crystal, space group, case, method, result, observed
CsKRb2Mg4As4, I4mm, -, RS-DDH, theoretical smallest valence-to-conduction band gap at the same k-point 2.085 eV, -
AlIn3P2AsSb, P1, under uniaxial strain of -1% in the [010] direction, HSE06, "theoretical smallest valence-to-conduction band gap at the same k-point 1.223 eV; total energy per atom referenced to zero strain 0.512 meV/atom; σ (uniaxial, tension positive) -0.601 GPa", -
Rb3K3Hg3Te2Se, Imm2, -, HSE06, theoretical smallest valence-to-conduction band gap at the same k-point 2.462 eV, -
manganese aluminum germanide, Pnma, -, PBEsol, theoretical smallest valence-to-conduction band gap at the same k-point 0.574 eV, -
Sr2IrH5, I4mm, +3.6% axial strain along [001] at fixed cross-section, DD-RSH-CAM, theoretical smallest valence-to-conduction band gap at the same k-point 1.720 eV, -
Hg2Cd3S2Te3, Imm2, at the lattice parameters of Hg2Zn3S2Te3, HSE06, theoretical smallest valence-to-conduction band gap at the same k-point 0.797 eV, -
ZnGa2GeN4, Pm, -, HSE06, theoretical smallest valence-to-conduction band gap at the same k-point 2.279 eV, "ZnGa2GeN4 (alloy, P63mc): band gap 3.02 eV"
ScInS3, P2_1/m, under uniaxial strain of -0.75% in the [010] direction, DD-RSH-CAM, theoretical smallest valence-to-conduction band gap at the same k-point 3.487 eV, -